Simulation summary

Calculations on cubic AlSb with revTPSS yield a volume of 30 Å³/atom. In experiments on it, the volume is 28.86 Å³/atom (diffraction).